First-principles data

When Co2ZrGe2 (I4/mmm) (-1.6% biaxial strain parallel to (110)) is calculated with HSE06 hybrid DFT, the calculated band gap is 0.00 eV.
When Sr2GaAl (R3m) is calculated with rVV10, the density is 3.222 g/cm³, the mean distance to the nearest neighbour is 2.985 Å, the lattice constant a is 4.413 Å, the lattice constant c is 24.93 Å and the mean distance from the Sr site to its 6 nearest neighbours is 3.438 Å.
When LaPtGe3 (I4mm) is calculated with HSE12s, the bulk modulus is 108 GPa.
When SiSn (R-3m) is calculated with DFT (PBEsol) (remark: without LO-TO splitting), the top optical phonon is 380 cm-1.
When VClBr3 (Pmn21) (at 1 GPa) is calculated with HSE06+D3(BJ), the net moment is 0.20 μB/atom.
When Pt8Ag (I4/mmm) (using the Pt8Cu cell parameters) is calculated with GFN1-xTB (tight binding), the lowest optical phonon at the zone centre (negative if imaginary) is 78.71 cm⁻¹.
We ran r2SCAN meta-GGA on Cd3Mg4S6Se (R3m) and found that its lowest optical phonon at the zone centre (negative if imaginary) is 26.29 cm⁻¹, its mean electronic relative permittivity is 4.490, its long-wavelength refractive index (mean over directions) is 2.119 and its birefringence (extraordinary less ordinary index) is -0.011.
When LaPtIn3 (I4mm) (-2% biaxial strain parallel to (001)) is calculated with DFT (PBEsol), the lowest optical phonon at the zone centre (negative if imaginary) is 42.40 cm⁻¹.
When ScAlGe (I4/mmm) is calculated with PET-OMat-S (machine-learned potential), the volume is 18.2 Å³/atom.
When BaCaIn2N2 (Imma) is calculated with r2SCAN meta-GGA (remark: without LO-TO splitting), the top optical phonon is 604 cm-1.
When V2Pd5Pt (I4/mmm) is calculated with SevenNet-l3i5 (machine-learned potential) (remark: not the ground state), the bulk modulus is 189 GPa.
We ran HSE06 hybrid DFT on ZrSe2 (P21/m) (on the lattice of ZrS2) and found that its calculated smallest direct gap is 1.151 eV. Experiment gives unstrained ZrSe2 (P-3m1) a smallest direct gap of 1.61 eV.
When Lu2S3 (Pnma) is calculated with PBEsol+D3(BJ) (remark: doubtful: it includes the strain energy of another functional's geometry), the energy of formation is -2.18 eV/atom.
We ran r2SCAN meta-GGA on Pd4AuIn (C2/m) (12 GPa) and found that its density of states within about 0.2 eV of the Fermi level is 0.385 states/eV per atom.
When Ba2IrZnN (P4/mmm) is calculated with DFT (PBEsol), the lowest optical phonon at the zone centre (negative if imaginary) is 26.03 cm⁻¹.
We ran DFT (PBEsol) on CdInGaSe2Te2 (C2) (uniaxially strained by +2.4% along [001]) (remark: doubtful) and found that its static permittivity is 12.3.
We ran r2SCAN meta-GGA on Pt3S8 (R-3) and found that its volume is 18.3 Å³/atom.
We ran PET-OMAD-S (machine-learned potential) on Cd3Sn2Te5 (C2/m) (remark: without LO-TO splitting) and found that its top optical phonon is 123 cm-1.
We ran PET-OMat-S (machine-learned potential) on Hf3TiSn2 (Fmm2) (using the Hf3TiGe2 cell parameters) and found that its lowest optical phonon at the zone centre (negative if imaginary) is 52.20 cm⁻¹.
When Re2MoS4SeTe (Cm) is calculated with r²SCAN+D3(BJ) (remark: doubtful: the gap is so narrow that the bands may be inverted), the mean electron mass is 0.80 m_e.
We ran r2SCAN meta-GGA on NbW (Fd-3m) and found that its density is 13.72 g/cm³, its mean distance to the nearest neighbour is 2.792 Å, its lattice constant a is 6.447 Å and its shortest distance from W to another atom is 2.792 Å.
When Hf2GaC (R-3m) is calculated with DFT (PBEsol), the lowest optical phonon at the zone centre (negative if imaginary) is 117.8 cm⁻¹, the resistivity from phonons at 300 K (in the basal plane) is 12.02 μΩ cm, the resistivity from phonons at 300 K (along c) is 41.71 μΩ cm, the electron-phonon coupling constant λ is 0.275 and the electrons' mean free path at 300 K is 11.06 nm.
When Mg2CdZnS4 (P-4m2) is calculated with DFT (PBEsol), the energy of formation is -1.07 eV/atom.
We ran mTASK on TeO2 (P212121) and found that its calculated smallest direct gap is 4.282 eV. Measurements on TeO2 (alpha-TeO2 (paratellurite), P41212) find a smallest direct gap of 3.79 eV (powder, diffuse reflectance spectroscopy).
When Ba4Cd2BiAsSb2 (Pm) is calculated with DFT (PBEsol), the volume is 35.2 Å³/atom.
We ran HSEsol on ZrCuIn (F-43m) (on the lattice of ZrAuIn) (remark: without LO-TO splitting) and found that its top optical phonon is 179 cm-1.
When Hf2CuGe (P4/mmm) is calculated with DFT (PBEsol), the elastic Debye temperature is 241.7 K.
When CdHg4Se5 (I-4m2) is calculated with optPBE-vdW, the volume is 31.1 Å³/atom.
When LiKSSe4 (I-4) is calculated with r2SCAN meta-GGA (remark: doubtful), the hole mass (harmonic mean over directions) is 1.270 m_e.
We ran r2SCAN meta-GGA on Ni5Si (Cmmm) and found that its net moment is 0.31 μB/atom.
We ran DFT (PBEsol) on FeRuRh10 (C2/m) (remark: not the ground state) and found that its volume is 13.4 Å³/atom.
When Nb5Ru (P4/mmm) (uniaxially strained by +1.6% along [100]) is calculated with DFT-LDA, the density of states within about 0.2 eV of the Fermi level is 0.792 states/eV per atom.